Calculated properties

orthorhombic nickel monosilicide (space group Pnma), (100) plane strained biaxially by +2%; DFT (r2SCAN); lattice parameter a 5.051 Å; unit-cell edge length b 3.389 Å; c 5.691 Å; density 5.917 g/cm3; mean NN distance 2.274 Å; shortest Si–neighbor distance in the first coordination shell 2.274 Å; vs experimental value: NiSi (Pnma): a = 5.182, b = 3.334, c = 5.619 Å (powder X-ray diffraction, on the paper's own axes); unstrained NiSi (Pnma): density 5.92 g/cm³
RbBrF$_{2}$ (space group P6$_{3}$/mmc); DFT (r2SCAN); lattice parameter a 4.610 Å; c 11.74 Å; density 3.125 g/cm3; mean NN distance 2.190 Å
MgCd$_{2}$S$_{3}$ (magnesium cadmium sulfide) (space group P$\bar{3}$m1), (0001) plane strained biaxially by -0.5%; DFT (r2SCAN); lattice parameter a 3.782 Å; c 9.363 Å; density 4.945 g/cm3; mean NN distance 2.667 Å; shortest Mg–neighbor distance in the first coordination shell 2.624 Å; distance from Mg to its farthest first-shell neighbor 2.624 Å
Ca4PBr5 (space group C2/m); DFT-PBEsol; lattice parameter a 18.03 Å; unit-cell edge length b 4.157 Å; c 8.191 Å; density 3.304 g/cm3; mean NN distance 2.864 Å; lattice parameter β (conventional cell) 104.7 °
ordered Ge$_{0.875}$Si$_{0.125}$ (space group R3m); DFT (r2SCAN); lattice parameter a 3.990 Å; c 39.06 Å; density 4.963 g/cm3; mean NN distance 2.433 Å
In4BAs2PSb2 (space group Cm); DFT (r2SCAN); lattice parameter a 14.04 Å; unit-cell edge length b 4.204 Å; c 10.34 Å; density 5.540 g/cm3; mean NN distance 2.439 Å; lattice parameter β (conventional cell) 118.5 °
YGa$_{2}$AlN$_{4}$ (yttrium gallium aluminum nitride) (space group Pm); DFT (r2SCAN); lattice parameter a 5.208 Å; unit-cell edge length b 3.309 Å; c 5.873 Å; density 5.108 g/cm3; mean NN distance 1.942 Å; lattice parameter β (conventional cell) 90.95 °
HfZr2S2Se4 (space group P3m1), -0.75% biaxial strain in the (0001) plane; r2SCAN+D3(BJ); lattice parameter a 3.707 Å; c 18.30 Å; density 5.652 g/cm3; mean NN distance 2.619 Å; shortest Hf–neighbor distance in the first coordination shell 2.544 Å; distance from Hf to its farthest first-shell neighbor 2.671 Å